First-principles data

Compound; Symmetry; Case; Theory; Remark; Result; experimental value
Si6Ta5V5; Amm2; neutral interstitial N atom, simulation box of 32 atoms; HSE06; -; density of electronic states g(E) within roughly 0.4 eV on either side of the Fermi level 0.429 states/eV per atom; -
Sr3ScIn12; P4/mmm; neutral In-on-Sr antisite (site 1 of 2), 32-atom cell; r2SCAN+SOC; -; density of electronic states g(E) within roughly 0.4 eV on either side of the Fermi level 0.477 states/eV per atom; -
AlCuRh2; Fm-3m; Pt substitutional on Cu, 1 out of 8; r²SCAN; -; density of electronic states g(E) within roughly 0.4 eV on either side of the Fermi level 0.873 states/eV per atom; -
Al2C4Mo3Nb3; P3m1; -; SCAN; -; density of electronic states g(E) within roughly 0.4 eV on either side of the Fermi level 0.522 states/eV per atom; -
Ca5SbSn2; Fmmm; Zn substitutional on Sn, 1 out of 8; HISS; -; density of electronic states g(E) within roughly 0.4 eV on either side of the Fermi level 0.330 states/eV per atom; -
GaY3Zn2; P4/mmm; neutral missing Zn atom, simulation box of 24 atoms; r2SCAN+D3(BJ); -; density of electronic states g(E) within roughly 0.4 eV on either side of the Fermi level 0.739 states/eV per atom; -
Ca2FeReO6; P21/c; -; vdW-DF2; -; "density of electronic states g(E) within roughly 0.4 eV on either side of the Fermi level 0.459 states/eV per atom; spin polarization near the Fermi level 25.04 %; maximum atom-resolved spin moment 0.500 μB"; ordered moment = 4 μB (monoclinic double perovskite, low-temperature phase 1, for Fe, 2 K, neutron powder diffraction)
Sc4Se3Sn; Cmmm; -; LDA; -; density of electronic states g(E) within roughly 0.4 eV on either side of the Fermi level 0.490 states/eV per atom; -
CaCu3O4; Cmmm; Sb substitutional on Ca, 1 out of 4; PBEsol; -; "density of electronic states g(E) within roughly 0.4 eV on either side of the Fermi level 0.358 states/eV per atom; spin polarization near the Fermi level 2.73 %; total spin moment per cell 0.203 μB; maximum atom-resolved spin moment 0.188 μB"; -
InMg9Sn2; P4/mmm; neutral interstitial Sn, simulation box of 24 atoms; AM05; doubtful; density of electronic states g(E) within roughly 0.4 eV on either side of the Fermi level 0.368 states/eV per atom; -
Al3CaGe; P1; Sr substitutional on Ca, 1 out of 5; HSE12; -; density of electronic states g(E) within roughly 0.4 eV on either side of the Fermi level 0.346 states/eV per atom; -
CV2; P-3m1; Ir substituting for V, 1 in 18; r2SCAN+SOC; -; density of electronic states g(E) within roughly 0.4 eV on either side of the Fermi level 0.527 states/eV per atom; -
PdPt3Te8; C2/m; -; SG4; -; density of electronic states g(E) within roughly 0.4 eV on either side of the Fermi level 0.414 states/eV per atom; -
Sr2Mg4InGe3; P-4m2; neutral Mg-on-Ge antisite (4-fold site), 30-atom cell; r²SCAN; -; density of electronic states g(E) within roughly 0.4 eV on either side of the Fermi level 0.234 states/eV per atom; -
In2PAs; P3m1; -; r²SCAN; -; density of electronic states g(E) within roughly 0.4 eV on either side of the Fermi level 0.346 states/eV per atom; -
Al4Ni2Rh; I4/mmm; -; HSE06; -; density of electronic states g(E) within roughly 0.4 eV on either side of the Fermi level 0.502 states/eV per atom; -
YB4; P4/mbm; P substituting for B (site 1 of 3), 1 in 32; r2SCAN+SOC; -; density of electronic states g(E) within roughly 0.4 eV on either side of the Fermi level 0.124 states/eV per atom; -
purple gold (AuAl2); -; Mg substitutional on Al, doped with 12.5% magnesium; AM05; doubtful; density of electronic states g(E) within roughly 0.4 eV on either side of the Fermi level 0.372 states/eV per atom; -
Ca2IrPt3Al4; C222; Ga substituting for Al (site 1 of 3), 1 in 12; r²SCAN; -; density of electronic states g(E) within roughly 0.4 eV on either side of the Fermi level 0.385 states/eV per atom; -
Au8Pd3; C2/m; neutral missing Pd atom (next to 11 Au and 1 Pd), simulation box of 33 atoms; PBEsol; -; density of electronic states g(E) within roughly 0.4 eV on either side of the Fermi level 0.337 states/eV per atom; -
AuGe2In3Sr3; P31m; -; r²SCAN; -; density of electronic states g(E) within roughly 0.4 eV on either side of the Fermi level 0.224 states/eV per atom; -
Ba2Ir3RhSn4; P-4m2; neutral missing Ba atom, simulation box of 30 atoms; HSE06; -; density of electronic states g(E) within roughly 0.4 eV on either side of the Fermi level 0.445 states/eV per atom; -
Ba3Ge4Ir4; I-42m; Ru substitutional on Ir, 1 out of 12; rMS-RPBEl; -; density of electronic states g(E) within roughly 0.4 eV on either side of the Fermi level 0.561 states/eV per atom; -
Ba2GaIrN; P4/mmm; Sr substitutional on Ba, 1 out of 12; rMS-RPBEl; -; density of electronic states g(E) within roughly 0.4 eV on either side of the Fermi level 0.585 states/eV per atom; -